Simulation summary

In experiments on Na2CO3 (C2/m), the volume is 11.39 Å³/atom (110 K, diffraction). We ran r2SCAN on Na2CO3 (space group P63/mmc) and found that its volume is 12 A^3/atom. When a free-standing 2D crystal of massicot (OPb) (1 monolayer) is calculated with PBE+D3(BJ), the directionally averaged hole effective mass (harmonic mean) is 1.692 m0. When the (010) surface of KNa2Cl3 (space group Immm) (14.8 Å film) is calculated with r2SCAN+D3(BJ), the E$_{vac}$ − E$_{CBM}$ is 0.9 eV. In the lab, CdTe (F-43m) shows a band gap of 1.5 eV (zinc blende). When zinc-blende CdTe (space group F-43m) is calculated with HSE06@PBE, the calculated E$_{gap}$ is 1.3 eV. When TaNbN2 (space group P-6m2) is calculated with PBEsol (remark: doubtful: it includes the strain energy of another functional's geometry), the E$_{form}$ is -1.6 eV atom⁻¹. We ran PBEsol on a (10$\bar{1}$0) slab of delta′-NNb (7.8 Å thick) and found that its mean density of states in a window of roughly ±0.2 eV centred on E$_F$ is 0.462 states/eV per atom. When a (11$\bar{2}$0) slab of trigonal AuInPdSn (space group #156) (4.2 Å thick) is calculated with PBEsol, the workfunction is 4.3 eV. Experiment gives Li2O (Fm-3m) a formation enthalpy of -142.4 kcal/mol (fluorite type, 298 K). When cubic Li$_2$O (space group #225) is calculated with PBEsol (remark: doubtful: it includes the strain energy of another functional's geometry), the E$_{form}$ is -1.9 eV atom⁻¹. When a (100) slab of tetragonal BeLiP (space group #129) (7.2 Å thick) is calculated with PBE, the mean nearest-neighbour distance is 2.258 Å, the separation of the film's two opposite outermost atomic planes is 5.443 Å and the minimum nearest-neighbour distance is 2.087 Å. When monoclinic Al$_2$As$_3$GaIn$_3$P$_3$ (space group #8) is calculated with PBEsol (remark: without LO-TO splitting), the highest Γ-point phonon frequency is 412 cm-1. As measured, Al0.5In0.5P (alloy, F-43m) has a smallest direct gap of 2.61 eV (film, 6e+17 carriers per cm³, p-type cladding layer in laser structure, photoreflectance). We ran revPBE on AlInP2 (space group P-4m2) and found that its calculated E$_{gap}$ is 1.7 eV. We ran PBE on cubic AgLi$_4$Na$_3$S$_4$ (space group #215) and found that its average electron effective mass is 0.29 m0. We ran PBEsol on a P dopant on a C site in rhombohedral CHfNTi (space group #160) (1 in every 7 substituted) and found that its mean density of states in a window of roughly ±0.4 eV centred on E$_F$ is 0.306 states/eV per atom. We ran PW91 on a (100) slab of monoclinic GeNiPtSi (space group #4) (10.8 Å thick) and found that its workfunction is 4.7 eV. When a (11$\bar{2}$0) slab of rhombohedral Al$_4$InP$_5$ (space group #160) (5.9 Å thick) is calculated with PBE+D3(BJ) (remark: doubtful: it includes the strain energy of another functional's geometry), the surface energy is 1.1 J/m^2. In the lab, undoped Si3N4 (amorphous) shows a band gap of 5.0 eV (stoichiometric). When a neutral N vacancy (site 2 of 2) in beta-Si3N4 (space group P63/m) (28-atom cell) is calculated with PBE+D3, the calculated largest spacing between adjacent energy levels near the Fermi level is 1.059 eV and the calculated electronic gap between occupied and empty levels is 0.000 eV.